Formula & Space group & Theory & Remark & Atomic volume [Å³/atom] & expt. \\
\hline
rhombohedral Ag$_3$Al$_4$ & R-3m, no. 166 & EAM (force field) & doubtful: it relaxed to a cell whose proportions differ from the given one's by over 8% & 16.7 & - \\
monoclinic Si$_4$CSnGe$_2$ & Cm, no. 8 & vdW-DF3-opt1 & - & 19.5 & - \\
orthorhombic Ir$_2$Co$_3$Rh & Pmm2, no. 25 & GGA-PBEsol & - & 12.2 & - \\
tetragonal TiMoC & I4$_1$md, no. 109 & PET-OMat-S (machine-learned potential) & - & 12.9 & - \\
cubic ordered Ba$_3$Sn$_{0.5}$Ge$_{0.5}$O & Fm-3m, no. 225 & DFT-LDA & - & 29.6 & - \\
orthorhombic Ru$_3$CuAl$_6$ & Amm2, no. 38 & r²SCAN & - & 13.6 & - \\
cubic Y$_6$In$_2$C & Fm-3m, no. 225 & GGA-PBEsol & - & 25.2 & - \\
monoclinic Hf$_2$ZrSSe$_3$Te$_2$ & Cm, no. 8 & r²SCAN+D3(BJ) & - & 26.9 & - \\
monoclinic ordered Sb$_2$Se$_{0.5}$Te$_{2.5}$ & P2/m, no. 10 & MACE-MPA-0+D3(BJ) (machine-learned potential) & - & 30.6 & - \\
monoclinic BiBr$_3$ & P2$_1$/c, no. 14 & SevenNet-0+D3(BJ) (machine-learned potential) & - & 34.7 & BiBr3 (C2/m): volume = 36.37 Å³/atom (diffraction) \\
tetragonal BeCdPb$_2$As$_4$ & I-42m, no. 121 & MACE-MPA-0 (machine-learned potential) & - & 26.8 & - \\
monoclinic ordered Ga$_{0.4}$Al$_{0.6}$As & Cm, no. 8 & PET-OMAD-S (machine-learned potential) & - & 22.8 & - \\
orthorhombic CaCrO$_4$ & Imma, no. 74 & HSE & - & 14.2 & CaCrO4 (I41/amd): volume = 13.89 Å³/atom (diffraction) \\
monoclinic ordered Ge$_{0.5}$Sn$_{0.5}$Se$_{0.5}$Te$_{0.5}$ & Cm, no. 8 & PET-OMAD-S (machine-learned potential) & - & 26.3 & - \\
orthorhombic SrFeN$_2$ & Cmce, no. 64 & PET-OMat-S (machine-learned potential) & - & 14.3 & - \\
CsO4I & I41/amd & GGA-PBEsol & - & 21.8 & CsO4I (Pnma): volume = 21.20 Å³/atom (diffraction) \\